Sn2SbI [P4/mmm, #123] / PBE / atomic volume: 33.7 Å³ per atom
AgCu3O2 [Cmce, #64], +2% axial strain in the [100] direction / CHGNet 0.3.0 (machine-learned potential) / atomic volume: 14.4 Å³ per atom
TiMo [Cmmm, #65] / revPBE / atomic volume: 16.3 Å³ per atom
wurtzite boron nitride, (0001) in-plane biaxial strain of +0.75% / PBE / atomic volume: 6.1 Å³ per atom [experimental value: unstrained BN (F-43m): volume = 5.91 Å³/atom (diffraction)]
WAg [Cmmm, #65], at a pressure of 5 GPa / PET-OMAD-S (machine-learned potential) / atomic volume: 15.6 Å³ per atom
TiCrCN [R3m, #160] / PBEsol (remark: not the ground state) / atomic volume: 9.0 Å³ per atom
KNaH2Se2 [Pm, #6] / MACE-MPA-0+D3(BJ) (machine-learned potential) (remark: doubtful: it relaxed to a cell whose proportions differ from the given one's by over 8%) / atomic volume: 22.0 Å³ per atom
HfZr2TiO8 [I-4, #82], +1% axial strain in the [110] direction / PBEsol / atomic volume: 10.9 Å³ per atom
PbPdCo2O4 [P2/m, #10] / PBEsol / atomic volume: 11.3 Å³ per atom
ideal beta-cristobalite germanium dioxide / r2SCAN / atomic volume: 21.3 Å³ per atom [experimental value: GeO2 (P42/mnm): volume = 9.26 Å³/atom (diffraction)]
wurtzite indium antimonide / PET-OMat-S (machine-learned potential) / atomic volume: 36.5 Å³ per atom [experimental value: InSb (F-43m): volume = 33.85 Å³/atom (diffraction)]
AuCu3-type ScIn3 / r2SCAN / atomic volume: 22.8 Å³ per atom [experimental value: volume = 22.18 Å³/atom (diffraction)]